{"formula": "Sb4S3SeTe2", "case": "two-dimensional crystal, +4% uniaxial strain along the shortest lattice vector, other dimensions fixed", "xc": "DFT-HSE06", "theoretical band gap Eg [eV]": 0.90}
{"formula": "SnGeO4", "sg": "Cmmm, #65", "xc": "GLLB-SC", "theoretical band gap Eg [eV]": 2.45}
{"formula": "AuCsTe", "sg": "Pmma, #51", "case": "biaxial ε∥ = -2.4%, (001) plane", "xc": "HSE06@PBE", "theoretical band gap Eg [eV]": 1.50}
{"formula": "Al6P3AsSb2", "sg": "Pm", "case": "on the lattice of Ga6P3AsSb2", "xc": "r²SCAN0", "theoretical band gap Eg [eV]": 2.18}
{"formula": "TiCaAsBr", "sg": "Pmm2, #25", "xc": "DFT-PBE", "theoretical band gap Eg [eV]": 0.00}
{"formula": "YNbO4", "sg": "Cmmm", "case": "on the lattice of BiNbO4", "expt.": "unstrained YNbO4 (C2/c): band gap = 4.1 eV", "xc": "HSE06@PBE", "theoretical band gap Eg [eV]": 4.13}
{"formula": "Sn2Pb4S4TeSe", "sg": "Amm2, #38", "xc": "HSEsol", "theoretical band gap Eg [eV]": 1.18}
{"formula": "GaSbSe3", "case": "two-dimensional crystal, keeping the InSbSe3 lattice", "xc": "DFT-PBEsol", "theoretical band gap Eg [eV]": 0.00}
{"formula": "BiScO3", "sg": "R3c, #161", "xc": "DFT-r2SCAN", "theoretical band gap Eg [eV]": 3.50}
{"formula": "BiSb3Se6", "case": "two-dimensional crystal, both in-plane lattice constants changed by +2.25%", "xc": "HSE06@PBE", "theoretical band gap Eg [eV]": 0.82}
{"formula": "CdO", "case": "sheet, -1.2% biaxial strain in its plane", "xc": "rSCAN", "theoretical band gap Eg [eV]": 0.28}
{"formula": "K2PNO6", "sg": "Pm, #6", "xc": "HSE06@PBE", "theoretical band gap Eg [eV]": 5.10}
{"formula": "AgBr", "sg": "F-43m, #216", "case": "biaxial ε∥ = +1.5%, (001) plane", "expt.": "unstrained AgBr (phase not stated): band gap = 2.68 eV (indirect, T up to about 10 K)", "xc": "GW (G0W0@PBE)", "theoretical band gap Eg [eV]": 2.38}
{"formula": "TaAgO3", "sg": "C2/c, #15", "xc": "RPBE", "theoretical band gap Eg [eV]": 2.21}
{"formula": "MgCd2ZnS4", "sg": "P3m1", "xc": "mBJ", "theoretical band gap Eg [eV]": 2.90}
{"formula": "MoNbSe2Te2", "case": "two-dimensional crystal, both in-plane lattice constants changed by +3%", "xc": "DFT-PBE", "theoretical band gap Eg [eV]": 0.00}
{"formula": "Nb2LiAgO6", "sg": "R3, #146", "case": "keeping the NaLiNb2O6 lattice", "xc": "mBJ", "theoretical band gap Eg [eV]": 2.18}
{"formula": "CoVSi", "sg": "F-43m, #216", "xc": "DFT-PBE", "theoretical band gap Eg [eV]": 0.57}
{"formula": "YBaSiH", "sg": "P-6m2, #187", "xc": "revPBE", "theoretical band gap Eg [eV]": 0.00}
{"formula": "InAl3N4", "sg": "Cm", "case": "+1.5% uniaxial strain along [010]", "xc": "HSE06@PBE", "theoretical band gap Eg [eV]": 3.54}
{"formula": "GeSi3", "sg": "R3m, #160", "xc": "DFT-PBEsol", "theoretical band gap Eg [eV]": 0.37}
{"formula": "spinel CdAl2S4", "sg": "Fd-3m", "expt.": "CdAl2S4 (I-4): band gap = 3.82 eV (single crystal, 295 K, transmittance and reflectance)", "xc": "GLLB-SC", "theoretical band gap Eg [eV]": 4.04}
{"formula": "layered hexagonal AlN", "expt.": "AlN (2H, P63mc): band gap = 6.2 eV (direct)", "xc": "B3LYP", "theoretical band gap Eg [eV]": 5.20}
{"formula": "half-Heusler BiPtLu", "xc": "HSEsol", "theoretical band gap Eg [eV]": 0.00}